Computed values

formula	symmetry	system	method	remark	computed bandgap energy [eV]	measured
Sn2Si4C3Ge3	P3m1	external pressure of 2 GPa	rev-vdW-DF2	-	0.0	-
Heusler InAg2Li	-	+2% uniaxial strain parallel to [111]	WC	-	0.0	-
delafossite CuLaO2	R-3m	-	r²SCAN+D3(BJ)	-	2.8	-
Rb2PbGeO4	C2	on the lattice of Cs2PbGeO4	optB88-vdW	-	2.6	-
cubic barium tin oxide	Pm-3m	-	PBE0@PBE	-	3.2	band gap 3.1 eV (perovskite)
NiCo2FeB4	Pm	biaxially strained by -2% in the (010) plane	LDA	doubtful: the gap is so narrow that the bands may be crossed or inverted	0.0	-
titanium(IV) chloride (TiCl4)	P2/c	keeping the ZrCl4 lattice	r²SCAN+D3(BJ)	-	2.7	-
SrSc2HfO6	Imm2	-	B3LYP	-	5.9	-
NiClI	-	nanosheet	PBE	doubtful: so small a gap may close between the k-points	0.1	-
silicon dioxide (SiO2)	Ama2	biaxially strained by +1% in the (100) plane	LDA	-	6.4	unstrained SiO2 (phase not stated): band gap 9.1 eV (298 K)
AlZr6Sb	C2/m	biaxially strained by -1% in the (001) plane	PBE	-	0.0	-
NbMoSe3Te	P3m1	-1% biaxial strain in the (0001) plane	rev-vdW-DF2	-	0.0	-
spinel In5AgS8	-	-	PW91	-	0.0	In5AgS8 (alloy, Fd-3m): band gap 1.79 eV (300 K, optical absorption edge)
vacancy-ordered double perovskite cesium hexachlorogermanate	Fm-3m	keeping the Cs2SnCl6 lattice	r²SCAN+rVV10	-	2.7	-
MoTa2N3	P-6	-	vdW-DF2	-	0.0	-
Cr3Hf3C4	P3m1	-	LDA	doubtful	0.0	-